When Cr3Si-type Nb3Pt is calculated with GGA-PBEsol, the a-axis length is 5.126 Å, the density is 11.69 g/cm³ and the average nearest-neighbor distance is 2.638 Å. When it is measured, a = 5.165 Å (single crystal, 300 K, single-crystal X-ray diffraction) and the density is 11.5 g/cm³.

We ran GGA-PBE on Na3PS2Se2 in Fmm2 and found that its effective mass of electrons is 0.65 m_e.

When AgNbS3 in R3c (+3.6% uniaxial strain along [1-100]) is calculated with HSE06@PBE, the theoretical bandgap is 0.97 eV.

We ran PET-MAD-S 1.6+D3(BJ) (machine-learned potential) on cubic BaZrO3 in Pm-3m (+1.2% biaxial strain in the (110) plane) and found that its atomic volume is 15.0 Å³ per atom. When unstrained BaZrO3 (Pm-3m) is measured, the volume is 14.73 Å³/atom (diffraction).

We ran LAK on AlB7P8 in Imm2 and found that its direction-averaged hole mass mh (harmonic mean) is 0.442 m_e.

We ran GGA-PBE on InGaAsSb in R3m (-4.5% biaxial strain in the (0001) plane, other dimensions held) and found that its DOS within ~0.2 eV of EF is 0.136 states/eV per atom, its ΔE vs. the undeformed cell is 43.47 meV/atom and its direction-averaged in-plane stress σip (positive for tension) is -5.583 GPa.

We ran rigid-ion Morse (force field) on ordered Sn0.5Si0.5O2 in I41md (+1% uniaxial strain along [001]) and found that its ΔE vs. the undeformed cell is 1.329 meV/atom and its uniaxial stress (tension positive) is 4.065 GPa.

We ran GGA-PBEsol on Zr2CN in P4/mmm (at 8 GPa) and found that its DOS within ~0.2 eV of EF is 0.245 states/eV per atom and its average electron speed at the Fermi level is 8.140 10⁵ m/s.

When TaSnS4 in P2/m is calculated with rev-vdW-DF2, the DOS within ~0.2 eV of EF is 0.401 states/eV per atom.

We ran EAM (force field) on Fe8Co5Ni3 in P2/m (+0.8% biaxial strain in the (001) plane) (remark: doubtful: it relaxed to a cell whose proportions differ from the given one's by over 8%) and found that its ΔE vs. the undeformed cell is 0.764 meV/atom and its direction-averaged in-plane stress σip (positive for tension) is 1.361 GPa.

When Li2NbOsO6 in R3 is calculated with GGA-PBE, the ΔEf is -1.92 eV/atom.

When MgSiO3 in C2/m is calculated with GGA-PBE (remark: doubtful: it includes the strain energy of another functional's geometry), the ΔEf is -2.52 eV/atom. Experimentally, MgSiO3 (α1) has a formation enthalpy of -1548.9 kJ/mol (298 K).

When Sn2Ge5Si5 in P3m1 (+1% uniaxial strain along [11-20]) is calculated with LDA, the ΔE vs. the undeformed cell is 0.753 meV/atom and the uniaxial stress (tension positive) is 1.099 GPa.

We ran MACE-MPA-0 (machine-learned potential) on Ba2TiSnO6 in Pmm2 and found that its ΔEf is -2.77 eV/atom.

We ran MACE-MPA-0 (machine-learned potential) on BaPbZr2O6 in Pmm2 and found that its atomic volume is 15.3 Å³ per atom.

When TaZn2 in Fd-3m (+0.5% uniaxial strain along [111]) is calculated with GGA-PBE, the atomic volume is 14.9 Å³ per atom.

When Hg2SSe in P3m1 (-1.5% biaxial strain in the (0001) plane) is calculated with Stillinger-Weber (force field) (remark: without LO-TO splitting), the highest phonon wavenumber at q = 0 (without LO–TO splitting) is 343 1/cm.

When Cs2Pd2PtS4 in Fmmm is calculated with r²SCAN, the atomic volume is 27.2 Å³ per atom.

When a sheet of Zn2NBr (-1% biaxial strain in its plane) is calculated with PET-OMat-S (machine-learned potential), the softest optical mode frequency at q = 0 (negative if unstable) is 68.95 1/cm.

When SrFe2PbO6 in P4/mmm (at 4 GPa) is calculated with LDA, the atomic volume is 10.4 Å³ per atom.

When KLaSn2O6 in P4/mmm (-1.5% uniaxial strain along [001]) is calculated with GGA-PBEsol, the ΔE vs. the undeformed cell is 2.664 meV/atom and the uniaxial stress (tension positive) is -4.109 GPa.

We ran Tersoff (force field) on ordered Si0.5Ge0.5 in Amm2 and found that its atomic volume is 21.3 Å³ per atom.

We ran SevenNet-0 (machine-learned potential) on LiAsO3 in R-3c and found that its atomic volume is 11.7 Å³ per atom. When LiAsO3 (R-3) is measured, the volume is 9.48 Å³/atom (diffraction).

When ZrN in P63/mmc (-2% uniaxial strain along [1-100]) is calculated with SevenNet-l3i5 (machine-learned potential), the ΔE vs. the undeformed cell is 5.294 meV/atom and the uniaxial stress (tension positive) is -6.898 GPa.

We ran PW91 on MoNbN2 in P4/mmm and found that its DOS within ~0.2 eV of EF is 0.613 states/eV per atom.

When a 2D form of Y2S3 (on the lattice of Y2Se3) is calculated with vdW-DF-cx, the electron affinity χ is 4.38 eV.

We ran optB88-vdW on SrMg2 in Fd-3m (remark: doubtful: it includes the strain energy of another functional's geometry) and found that its ΔE relative to P63/mmc is 3.71 meV/atom.

When 19H-SiC (+2% biaxial strain in the (10-10) plane) is calculated with GGA-PBE, the c-axis lattice parameter is 49.14 Å, the density is 3.053 g/cm³, the average nearest-neighbor distance is 1.904 Å, the shortest Si nearest-neighbour distance is 1.903 Å, the longest Si bond length in the first coordination shell is 1.941 Å and the strain component in the direction normal to (10-10) is -0.617 %. In the lab, unstrained SiC (phase not stated) shows a density of 3.2 g/cm³ (fiber). In the lab, unstrained SiC (α, 19-layer, P3m1) shows a = 3.073, c = 47.75 Å.

When InGa2N3 in I-4m2 (-1% uniaxial strain along [001]) is calculated with GGA-PBE, the atomic volume is 13.3 Å³ per atom.

When Ta2NbTe6 in Cm is calculated with PBE+D3(BJ), the theoretical bandgap is 0.00 eV.

We ran SevenNet-0 (machine-learned potential) on cubic EuTiO3 (+1.2% biaxial strain in the (110) plane) and found that its ΔE vs. the undeformed cell is 3.503 meV/atom and its direction-averaged in-plane stress σip (positive for tension) is 3.776 GPa.

We ran PET-MAD-S 1.6 (machine-learned potential) on H2ZnSO5 in P-1 (remark: doubtful) and found that its atomic volume is 9.8 Å³ per atom. As measured, H2ZnSO5 (C2/c) has a volume of 9.83 Å³/atom (diffraction).